* tetragonal AuCuRb₁₀O₄Te₂ (space group I4/mmm): DFT-PBEsol formation energy -1.1 eV/atom
* trigonal Mo₇V₂ (space group P-3m1), neutral interstitial nitrogen atom, 36-atom cell, Mo-rich: PET-OMat-S (machine-learned potential) E_form -0.3 eV
* Ta8Zn (space group I4/mmm): PET-OMat-S (machine-learned potential) modulus of rigidity (Hill average) 47.53 GPa, Hill-averaged Young's modulus 130.8 GPa, C11 216.5 GPa, C12 163.1 GPa, C13 148.4 GPa, C33 224.6 GPa
* NaBH3 (space group P-1), (010) surface, 12.7 Å film: r2SCAN+D3(BJ) valence band maximum below the vacuum level 4.9 eV
* Tl3GaS4 (space group I422): DFT-PBEsol (remark: doubtful: the cell and its end members may not have kept one structure) energy of mixing ΔE_mix (reference states: TlS and GaS, both in space group I4/mcm) 150.7 meV per atom
* monoclinic Ta₂Y₂C₃ (space group C2/m), (001) surface plane, 16.3 Å film: HSE12s work function φ 3.9 eV
* orthorhombic ordered KTa₀.₅Nb₀.₅O₃ (space group Imm2): r2SCAN+D3(BJ) theoretical largest gap near E_F 2.519 eV, theoretical gap between the highest occupied and lowest unoccupied levels 2.519 eV [experimental value: KTa0.5Nb0.5O3 (alloy): band gap = 3.6 eV]
* monoclinic PdBaO₃ (space group C2/m), (110) surface plane, 9.7 Å film: DFT-r2SCAN CBM depth below vacuum 2.3 eV
* delta′-Ti₂N, arsenic substituting for titanium, 1 in 20: r2SCAN+D3(BJ)-ATM substitution energy E_sub 3.3 eV
* tetragonal Al₄RhIr₃ (space group I4/mmm): PET-OMAD-S (machine-learned potential) C44 126.9 GPa, Voigt-Reuss-Hill Poisson ratio ν_VRH 0.285, longitudinal acoustic velocity (polycrystalline average) 5.445 km/s, isotropic aggregate V_S 2.988 km/s, Debye temperature (elastic) 418.6 K
* monoclinic HgK₂Te₂ (space group C2/m), (010) surface plane, 7.0 Å film: HISS theoretical band gap 2.9 eV
* EuAu2Ge2 (space group I4/mmm), neutral Eu vacancy, 25-atom cell, from the pure elements: DFT-PBEsol E_form 3.8 eV
* Ga5P2As2Sb (space group C2), Ge substituting for As, 1 in 6: DFT-r2SCAN theoretical largest gap near E_F 1.232 eV, theoretical gap between the highest occupied and lowest unoccupied levels 0.000 eV
* monoclinic CuCsAs (space group C2/m), (010) surface plane, 6.2 Å film: r2SCAN+SOC CBM depth below vacuum 2.9 eV
* rhombohedral Ta₂Sr₃O₈ (space group R-3m), neutral strontium-site vacancy (4-fold site), 52-atom cell: AM05 (remark: doubtful: the cell's symmetry or starting geometry may have kept it from a lower structure) theoretical gap between the highest occupied and lowest unoccupied levels 0.000 eV
* anticotunnite Li₂O: DFT-r2SCAN atomic volume 8 Å³ per atom [experimental value: Li2O (Fm-3m): volume = 8.18 Å³/atom (diffraction)]
* CaIrO3-type MnGeO₃, neutral germanium-on-manganese antisite, 30-atom cell: DFT-r2SCAN (remark: not the ground state) total spin moment m_s of the cell 25 μ_B, largest atomic spin magnetic moment 4.551 μ_B
* orthorhombic SnAg₂SSe₂ (space group Cmc2₁): DFT (LDA) (remark: doubtful: it includes the strain energy of another functional's geometry) formation energy -0.1 eV/atom
* orthorhombic Pt₃FeV₂ (space group Cmmm): DFT-PBEsol (remark: not the ground state) formation energy -0.4 eV/atom
* fluorite CeO₂, germanium substituting for oxygen, 6.25% Ge: PBE0-1/3 theoretical gap between the highest occupied and lowest unoccupied levels 2.431 eV
* Ti4Pt4GeSi3 (space group I-42m), neutral Cu interstitial, 24-atom cell, from the pure elements: DFT-PBEsol (remark: doubtful: it includes the strain energy of another functional's geometry) E_form 1.3 eV
* NiAs-type AlAs (space group P63/mmc): AM05 electronic density of states near the Fermi level (within about 0.4 eV) 0.223 states/eV per atom
* orthorhombic ordered GaP₀.₈₇₅As₀.₁₂₅ (space group Fmm2), germanium substituting for phosphorus (site 3 of 3), 1 in 14: r2SCAN+SOC (remark: doubtful) substitution energy E_sub 1.7 eV
* monoclinic SnCd₂Cs₂Te₄ (space group C2/m), (010) surface plane, 4.6 Å film: r2SCAN+SOC (remark: doubtful: it includes the strain energy of another functional's geometry) specific surface energy 0.2 J m-2